With r2SCAN meta-GGA, we obtain for Hg2SnGeAs4 (I-42m) a DOS within ~0.2 eV of EF of 0.095 states/eV per atom.

Calculations on Ti2Ru4NiAl3 (P4mm) with DFT (PBEsol) yield a volume per atom of 13.4 A^3/atom.

With AM05, we obtain for Mg₄Cd₃O₇ (I4/mmm, tetragonal) (remark: doubtful: it includes the strain energy of another functional's geometry) a ΔEf of -1.98 eV/atom.

Calculations on Sc₃Y₂GaN₆ (P3m1, trigonal) (at the lattice parameters of Sc₃In₂GaN₆) with HISS yield a theoretical minimum vertical band gap of 4.337 eV.

With DFT-LDA, we obtain for Co₂Al₂GaSi (Imma, orthorhombic) (remark: doubtful: it includes the strain energy of another functional's geometry) a ΔEf of -0.44 eV/atom.

With DFT-LDA, we obtain for InGaSe3 (P21/m) (remark: without LO-TO splitting) a highest phonon wavenumber at q = 0 (without LO–TO splitting) of 273 cm-1.

With DFT (PBEsol), we obtain for Zr₂AgAl (P4/mmm, tetragonal) (+1% [110] uniaxial strain) a theoretical Eg of 0.00 eV.

With r2SCAN meta-GGA, we obtain for wurtzite ZnTe (P63mc) (+2.4% biaxial strain in the (10-10) plane) (remark: without LO-TO splitting) a highest phonon wavenumber at q = 0 (without LO–TO splitting) of 172 cm-1. When unstrained ZnTe (zinc blende, F-43m) is measured, the highest zone-centre phonon is 177 cm⁻¹ (single crystal, 300 K, off-resonance Raman).

With r2SCAN meta-GGA, we obtain for SrMnRuP₂ (I4̄m2, tetragonal) (remark: not the ground state; doubtful: it relaxed to a cell whose proportions differ from the given one's by over 8%) a ΔEf of -0.93 eV/atom.

Calculations on Ca₂CdAsSb (Cmc2₁, orthorhombic) with r2SCAN meta-GGA yield an electron band mass of 0.16 m₀.

With HSE06 hybrid DFT, we obtain for Sn₂Pb₂S₃Se (Cm, monoclinic) a volume per atom of 26.8 A^3/atom.

Calculations on CsBiSTe (R3m, rhombohedral) with HSE06 hybrid DFT yield a C33 of 55.84 GPa, a C44 of 18.20 GPa, a Poisson's ratio (Voigt–Reuss–Hill average) of 0.275, a polycrystalline longitudinal sound velocity of 3.017 km/s, an aggregate shear-wave velocity VS of 1.680 km/s and a Debye temperature (elastic) of 169.5 K.

Calculations on SrCu₂Si₂ (I4/mmm, tetragonal) with r2SCAN meta-GGA yield a DOS within ~0.2 eV of EF of 0.309 states/eV per atom, a ħω_p (directional average) of 5.853 eV, a Drude ħω_p (ab-plane component) of 5.484 eV, an unscreened plasma frequency along c of 6.529 eV, a bulk resistivity × MFP, directional mean of 12.39 10⁻¹⁶ Ω m² and a ρλ perpendicular to the c-axis of 13.81 10⁻¹⁶ Ω m².

With mTASK, we obtain for Sc₂Ge₂S₇ (C2/m, monoclinic) a directionally averaged hole effective mass (harmonic mean) of 0.670 m₀.

Calculations on ZrTiAs (I4/mmm, tetragonal) with DFT (PBEsol) yield a DOS within ~0.2 eV of EF of 0.539 states/eV per atom.

Calculations on LiCuAl2Se4 (I-42m) with DFT (PBEsol) yield an electron band mass of 0.18 m₀.

With rVV10, we obtain for WHf₃Se₈ (P6̄m2, hexagonal) a ΔEf of -0.89 eV/atom.

Calculations on CsPbCl₃ (Cmcm, orthorhombic) with r2SCAN meta-GGA yield a highest zone-center phonon frequency of the computed cell of 228.1 cm-1.

With SCAN+rVV10, we obtain for SrHfF₆ (Fm3̄m, cubic) a volume per atom of 21.1 A^3/atom. Experimentally, SrHfF6 (P21/c) has a volume of 15.94 Å³/atom (293 K, diffraction).

With DFT (PBEsol), we obtain for GaAl2P2As (Imm2) (remark: without LO-TO splitting) a highest phonon wavenumber at q = 0 (without LO–TO splitting) of 429 cm-1.

With HSE06 hybrid DFT, we obtain for TaNbSi₂C₄ (P3m1, trigonal) a volume per atom of 12.2 A^3/atom.

With rVV10, we obtain for Sn3Ge2S10 (P-3m1) (-0.8% biaxial strain in the (0001) plane) a ΔE vs. the undeformed cell of 1.269 meV atom⁻¹ and an average in-plane stress (σxx + σyy)/2 (tensile > 0) of -1.156 GPa.

Calculations on CuIrSnS₄ (Imma, orthorhombic) with DFT (PBEsol) yield a lowest Γ-point phonon frequency excluding acoustic modes (imaginary reported as negative) of 74.55 cm-1.

With rVV10, we obtain for InBiSe (P2₁/m, monoclinic) a bulk modulus B0 of 19 GPa.

With SevenNet-0 (machine-learned potential), we obtain for Mg2Pd3As (R-3m) a C44 of 22.86 GPa, a Poisson's ratio (Voigt–Reuss–Hill average) of 0.381, a polycrystalline longitudinal sound velocity of 4.410 km/s, an aggregate shear-wave velocity VS of 1.932 km/s and a Debye temperature (elastic) of 251.2 K.

With MACE-MPA-0+D3(BJ) (machine-learned potential), we obtain for K2LuGaO4 (P2/m) (remark: without LO-TO splitting) a highest phonon wavenumber at q = 0 (without LO–TO splitting) of 544 cm-1.

With DFT-LDA, we obtain for GaAlSSe₂ (Cc, monoclinic) ((001)-plane biaxial strain: -3%) a volume per atom of 21.6 A^3/atom.

With AK13, we obtain for ZrAs₂O₆F₂ (P3̄m1, trigonal) a ⟨ε∞⟩ of 2.830, a n∞ (orientational average) of 1.682 and an optical birefringence (extraordinary minus ordinary) of -0.189.

Calculations on PbHg₇SSe₇ (P3m1, trigonal) with r2SCAN meta-GGA yield a volume per atom of 30.2 A^3/atom.

With optB88-vdW, we obtain for InAl4SbAs4 (Imm2) a ΔEf of -0.46 eV/atom.

With PET-OMat-S (machine-learned potential), we obtain for Ti₂As (I4/mmm, tetragonal) a ΔEf of -0.84 eV/atom.

Calculations on GaAlSb₂ (Pmm2, orthorhombic) with r²SCAN+D3(BJ)-ATM yield a lowest Γ-point phonon frequency excluding acoustic modes (imaginary reported as negative) of 47.20 cm-1.